Compound; Space group; Case; Theory; Result; lab value
anti-CdCl2-type Y2C; -; +4.5% [11-20]/[1-100] shear strain; GGA-PBEsol; lowest optical phonon at the zone centre (negative if imaginary) 134.2 cm⁻¹; -
Sn5Ge2Si3; Imm2, orthorhombic; -; r²SCAN; lowest optical phonon at the zone centre (negative if imaginary) 33.84 cm⁻¹; -
LiCo2P2; I4/mmm, tetragonal; in the MgCo2P2 lattice; HSE; lowest optical phonon at the zone centre (negative if imaginary) 231.2 cm⁻¹; -
LaY2In; P4/mmm, tetragonal; -; PET-MAD-S 1.6 (machine-learned potential); lowest optical phonon at the zone centre (negative if imaginary) 74.76 cm⁻¹; -
alpha-Mg3Sb2; -; -; GGA-PBEsol; lowest optical phonon at the zone centre (negative if imaginary) 75.15 cm⁻¹; -
Ga2Al3P3As2; Imm2, orthorhombic; -; GGA-PBEsol; "lowest optical phonon at the zone centre (negative if imaginary) 77.81 cm⁻¹; mean electronic relative permittivity 9.797; mean lattice thermal conductivity at 300 K 29.01 W/(m K); mean lattice thermal conductivity at 300 K with a single isotope of each element 29.37 W/(m K); long-wavelength refractive index (mean over directions) 3.130"; -
MgCdZn2Se2S2; C2, monoclinic; -0.75% (001) biaxial strain; GGA-PBEsol; lowest optical phonon at the zone centre (negative if imaginary) 62.70 cm⁻¹; -
VCr2; I4/mmm, tetragonal; -; r²SCAN; lowest optical phonon at the zone centre (negative if imaginary) 252.6 cm⁻¹; -
FePt2Ni; P4/mmm; +1% biaxial strain in the (001) plane, other dimensions held; PET-OMat-S (machine-learned potential); lowest optical phonon at the zone centre (negative if imaginary) 92.66 cm⁻¹; -
trigonal Se; -; at p = 4 GPa; rev-vdW-DF2; "lowest optical phonon at the zone centre (negative if imaginary) 137.9 cm⁻¹; mean lattice thermal conductivity at 300 K 5.200 W/(m K); lattice thermal conductivity across the c axis at 300 K 4.092 W/(m K); lattice thermal conductivity along the c axis at 300 K 7.415 W/(m K); mean lattice thermal conductivity at 300 K with a single isotope of each element 5.366 W/(m K)"; "Se (P3121) at ambient pressure: thermal conductivity = 2.04 W/(m K) (300 K), thermal conductivity = 4.52 W/(m K) (along c, 300 K, compiled reference value); Se (gray, P3121) at ambient pressure: thermal conductivity = 1.31 W/(m K) (in the basal plane, 300 K)"
ZrCoNiSi2; I-4m2, tetragonal; -; HISS; lowest optical phonon at the zone centre (negative if imaginary) 177.5 cm⁻¹; -
Mg2NH; R-3m, rhombohedral; -; HSE; lowest optical phonon at the zone centre (negative if imaginary) 297.6 cm⁻¹; -
Pb4SSe2Te; P2/m, monoclinic; +1.6% (001) biaxial strain; PET-OMat-S (machine-learned potential); lowest optical phonon at the zone centre (negative if imaginary) -55.79 cm⁻¹; -
Sc2NiSb; Amm2, orthorhombic; in the Sc2NiAs lattice; HSE; lowest optical phonon at the zone centre (negative if imaginary) 115.7 cm⁻¹; -
CaCN2; P6_3/mmc, hexagonal; -; GGA-PBEsol; lowest optical phonon at the zone centre (negative if imaginary) 39.49 cm⁻¹; -
Hg2SnSiAs4; I-42m, tetragonal; -; SevenNet-0 (machine-learned potential); lowest optical phonon at the zone centre (negative if imaginary) 25.53 cm⁻¹; -